Computed values

Formula	Symmetry	Case	Functional	Remark	Result	lab value
ZnCdSeTe	Pmm2	-1% uniaxial strain along [010]	PBEsol	-	a-axis length 4.269 Å; lattice parameter b 4.242 Å; c-axis lattice parameter 18.37 Å; density 5.755 g/cm3; average nearest-neighbor distance ⟨d_NN⟩ 2.581 Å; smallest first-neighbour distance of selenium 2.494 Å	-
FeCoO₂	P4/mmm	-0.75% isotropic strain within the (001) plane	PBEsol	not the ground state	a-axis length 2.967 Å; c-axis lattice parameter 4.223 Å; density 6.556 g/cm3; average nearest-neighbor distance ⟨d_NN⟩ 2.098 Å; smallest first-neighbour distance of iron 2.098 Å; largest Fe–ligand distance in the first coordination shell 2.111 Å	-
ordered Mg₀.₂₅Cd₀.₅Zn₀.₂₅S	Pm	+2.4% isotropic strain within the (001) plane	PBEsol	-	a-axis length 6.699 Å; lattice parameter b 4.094 Å; c-axis lattice parameter 6.781 Å; density 3.953 g/cm3; average nearest-neighbor distance ⟨d_NN⟩ 2.426 Å; smallest first-neighbour distance of cadmium 2.508 Å	-
CuSnO2	P4mm	-	rev-vdW-DF2	-	a-axis length 3.828 Å; c-axis lattice parameter 4.370 Å; density 5.557 g/cm3; average nearest-neighbor distance ⟨d_NN⟩ 2.025 Å; smallest first-neighbour distance of copper 1.947 Å; largest Cu–ligand distance in the first coordination shell 1.947 Å	-
ordered W₀.₇₅Mo₀.₂₅Se₀.₅Te₁.₅	Pm	-1% isotropic strain within the (001) plane	PBE+D3(BJ)	-	a-axis length 6.182 Å; lattice parameter b 3.372 Å; c-axis lattice parameter 13.46 Å; density 9.301 g/cm3; average nearest-neighbor distance ⟨d_NN⟩ 2.641 Å; smallest first-neighbour distance of tellurium 2.684 Å	-
ordered InTe₀.₅Se₀.₅	Cm	-	r2SCAN+D3(BJ)	-	a-axis length 17.59 Å; lattice parameter b 4.182 Å; c-axis lattice parameter 7.189 Å; density 5.510 g/cm3; average nearest-neighbor distance ⟨d_NN⟩ 2.700 Å; lattice angle β of the conventional cell 95.95 degrees	-
ordered Sn₀.₇₅Si₀.₂₅O₂	P2	uniaxial strain ε = +1% along [100]	PBEsol	-	a-axis length 4.632 Å; lattice parameter b 5.570 Å; c-axis lattice parameter 5.050 Å; density 6.532 g/cm3; average nearest-neighbor distance ⟨d_NN⟩ 1.902 Å; smallest first-neighbour distance of oxygen 1.789 Å	-
BaAlGaO₃F₂	P6̄2c	-	PBEsol	-	a-axis length 5.407 Å; c-axis lattice parameter 8.206 Å; density 5.115 g/cm3; average nearest-neighbor distance ⟨d_NN⟩ 1.941 Å	-
Sr₃MgPtO₆	R3̄c	uniaxial strain ε = -0.8% along [11̄00]	LDA	-	a-axis length 9.427 Å; c-axis lattice parameter 11.03 Å; density 6.752 g/cm3; average nearest-neighbor distance ⟨d_NN⟩ 2.134 Å; smallest first-neighbour distance of magnesium 2.134 Å; largest Mg–ligand distance in the first coordination shell 2.140 Å	unstrained Sr3MgPtO6 (R-3c): a = 9.643, c = 11.111 Å (293 K, diffraction)
TaNbW2Mo2	Amm2	-0.8% biaxial strain in the (100) plane	PBEsol	-	a-axis length 3.195 Å; lattice parameter b 4.484 Å; c-axis lattice parameter 13.35 Å; density 14.47 g/cm3; average nearest-neighbor distance ⟨d_NN⟩ 2.709 Å; smallest first-neighbour distance of molybdenum 2.687 Å	-
ZnTiBi2	P3m1	+2.4% biaxial strain in the (0001) plane	PBE	-	a-axis length 4.482 Å; c-axis lattice parameter 7.083 Å; density 7.158 g/cm3; average nearest-neighbor distance ⟨d_NN⟩ 2.773 Å; smallest first-neighbour distance of zinc 2.776 Å; largest Zn–ligand distance in the first coordination shell 3.035 Å	-
CdCl2-type magnesium chloride	-	+2% isotropic strain within the (0001) plane	PBE+D3(BJ)	-	a-axis length 3.689 Å; c-axis lattice parameter 17.34 Å; density 2.320 g/cm3; average nearest-neighbor distance ⟨d_NN⟩ 2.521 Å; smallest first-neighbour distance of chlorine 2.521 Å; largest Cl–ligand distance in the first coordination shell 2.521 Å	unstrained MgCl2 (R-3m): a = 3.632, c = 17.795 Å, density = 2.325 g/cm³ (298 K)